Calculated properties

Nb3Ru in Pm-3n, +0.5% uniaxial strain along [111]; r2SCAN meta-GGA; average volume per atom: 17.0 Å^3/atom
Pb2ZnSnTe4 in P2/m; N12; average volume per atom: 30.4 Å^3/atom
monoclinic SrGeSb<sub>2</sub>O<sub>8</sub> in C2/m; MACE-MPA-0 (machine-learned potential); average volume per atom: 15.1 Å^3/atom
Hf3GeN in Cmcm; PET-MAD-S 1.6 (machine-learned potential); average volume per atom: 16.1 Å^3/atom
Hf6WSi in Pm-3; SevenNet-0 (machine-learned potential); average volume per atom: 19.5 Å^3/atom
tetragonal Mg<sub>4</sub>Ir<sub>4</sub>Ga<sub>2</sub>SiGe in I4mm; HSE06 hybrid DFT; average volume per atom: 17.1 Å^3/atom
FePSe in P21/c, +1.5% uniaxial strain along [001]; SevenNet-0 (machine-learned potential); average volume per atom: 14.6 Å^3/atom
tetragonal copper aluminum bromide (CuAlBr<sub>4</sub>) in I-4; r2SCAN meta-GGA; average volume per atom: 29.5 Å^3/atom; vs lab value: CuAlBr4 (P-42c): volume = 29.04 Å³/atom (293 K, diffraction)
cubic BaCaRuAlO<sub>6</sub> in F-43m; r2SCAN meta-GGA (remark: not the ground state); average volume per atom: 11.6 Å^3/atom
Pd5PbAs in P4/mmm; DFT-LDA; average volume per atom: 16.0 Å^3/atom
cubic SiI<sub>4</sub> in I-43m; SevenNet-l3i5+D3(BJ) (machine-learned potential); average volume per atom: 47.7 Å^3/atom; vs lab value: SiI4 (Pa-3): volume = 42.98 Å³/atom (diffraction)
tetragonal calcium tungsten nitride (Ca<sub>3</sub>W<sub>2</sub>N<sub>6</sub>) in I4/mmm; PET-OMat-S (machine-learned potential); average volume per atom: 13.8 Å^3/atom